Calculated properties

Formula; Symmetry; Case; Functional; Cell volume per atom [Å³/atom]; measured
tetragonal CuPdSrGe2; I-4m2; at 8 GPa; DFT-r2SCAN; 18; -
tetragonal PtSO4; I-4; -; SCAN; 12; -
scheelite-type WBaO4; -; -; DFT-PBEsol; 16; -
Cu3Au-type Ir3V; -; at 6 GPa; MS2; 13; Ir3V (Pm-3m) at ambient pressure: volume = 13.83 Å³/atom (diffraction)
Y2IrAuC; P4/mmm; -; DFT (LDA); 18; -
monoclinic In4PAsSb2; Cm; -; MACE-MPA-0 (machine-learned potential); 32; -
orthorhombic Zn2CdHgSe4; Pmm2; -; DFT-r2SCAN; 26; -
tetragonal ordered Ga0.5Al0.5N; P4/mmm; -; DFT-HSE06; 9; -